[OFR2] SrSiP (space group P4/nmm, No. 129) (remark: doubtful: it includes the strain energy of another functional's geometry): formation energy = -0.6 eV per atom
[HISS] Ti3MoCu2 (space group P-3m1, No. 164): calculated band gap = 0.0 eV
[r2SCAN meta-GGA] Mg2CdO3 (space group P-3m1, No. 164), at 2 GPa: lowest optical phonon at the zone centre (negative if imaginary) = 136.3 cm⁻¹, mean lattice thermal conductivity at 300 K = 11.83 W/(m K), lattice thermal conductivity across the c axis at 300 K = 13.01 W/(m K), mean lattice thermal conductivity at 300 K with a single isotope of each element = 12.26 W/(m K)
[r2SCAN meta-GGA] In3Ga3P4Sb2 (space group P3m1, No. 156), +4.5% shear deformation between [11-20] and [1-100]: energy relative to the unstrained cell = 6.040 meV/atom, shear stress = 1.504 GPa
[r2SCAN meta-GGA] ordered CdS0.2Te0.8 (space group R3m, No. 160), -0.8% uniaxial deformation along [1-100]: volume = 33 Å³ per atom
[HSE06 hybrid DFT] AlBN2 (space group Pmn21), at 16 GPa: calculated band gap = 5.7 eV
[r2SCAN+rVV10] NaSnGaF6 (space group P3, No. 143): shear modulus (Hill average) = 18.12 GPa, Young's modulus (Hill average) = 46.02 GPa, elastic constant C11 = 81.99 GPa, elastic constant C12 = 37.26 GPa, elastic constant C13 = 12.34 GPa
[LDA+U] MgMoTeO6 (space group P312): volume = 12 Å³ per atom; vs measured: MgMoTeO6 (P21212): volume 13.12 Å³/atom (296 K, diffraction)
[HSE06 hybrid DFT] ordered In0.5Al0.5N (space group Pmm2, No. 25): calculated smallest direct gap = 2.025 eV; vs measured: In0.5Al0.5N (alloy, wurtzite, P63mc): optical gap 2.56 eV (film, sputtered on sapphire, degenerate n-type 10^20-10^21 cm-3, Burstein-Moss shifted)
[r2SCAN+rVV10] white tin (tin), +1% uniaxial deformation along [100]: volume = 27 Å³ per atom; vs measured: unstrained Sn (I41/amd): volume 27.05 Å³/atom (diffraction)
[LAK] ordered AlAs0.875Sb0.125 (space group P-4m2, No. 115): calculated smallest direct gap = 1.775 eV
[mBEEF] Mg4HgO5 (space group I4/m): electron effective mass = 0.33 electron masses
[PBEsol+DMFT] CrGa2S4 (space group P-3m1), +0.75% biaxial strain in the (0001) plane: largest lasting moment of a d shell in the paramagnet = 3.884 μB, largest instantaneous moment of a d shell = 4.008 μB
[PBEsol+DMFT] CoNiMn2 (space group P4/mmm): largest lasting moment of a d shell in the paramagnet = 3.471 μB, largest instantaneous moment of a d shell = 3.641 μB
[r2SCAN meta-GGA] CaZn2H3O3F3 (space group Cm): mean distance from Ca to its 6 nearest neighbours = 2.291 Å, mean distance from Zn to its 6 nearest neighbours = 2.109 Å
[r2SCAN meta-GGA] Zr4V4Al3Ga (space group Amm2, No. 38): calculated band gap = 0.0 eV
[HSE06 hybrid DFT] Nb2Au (space group P4/nmm): density of states within about 0.2 eV of the Fermi level = 0.565 states/eV per atom
[DFT (PBEsol)] Cu2CaSiS3Se (space group Cm): hole mass (harmonic mean over directions) = 0.649 m_e, shear modulus (Hill average) = 19.13 GPa, Young's modulus (Hill average) = 52.43 GPa, Poisson's ratio (Hill average) = 0.370, longitudinal speed of sound in a polycrystal = 4.898 km/s
[HSE12] Mg4Zn2S4TeSe (space group Cm): longitudinal speed of sound in a polycrystal = 5.177 km/s, transverse speed of sound in a polycrystal = 2.600 km/s, elastic Debye temperature = 302.1 K
[r2SCAN meta-GGA] rocksalt niobium carbide, (110) plane strained biaxially by -1% (remark: doubtful): electron-phonon coupling constant λ = 0.983, electrons' mean free path at 300 K = 3.325 nm; vs measured: unstrained NbC (rock salt, Fm-3m): electron–phonon coupling constant 0.6 (powder, by McMillan's formula, specific heat and Tc with McMillan formula)
[r2SCAN meta-GGA] KInSe2 (space group P-3m1, No. 164): volume = 27 Å³ per atom; vs measured: KInSe2 (C2/c): volume 31.17 Å³/atom (diffraction)
[HISS] BaSrAg2SbAs (space group C2/m, No. 12): calculated band gap = 0.8 eV
[HSE06 hybrid DFT] Cs4KClI4 (space group Immm, No. 71): formation energy = -1.8 eV per atom
[r2SCAN meta-GGA] Ta4TiCN4 (space group P3m1): calculated band gap = 0.0 eV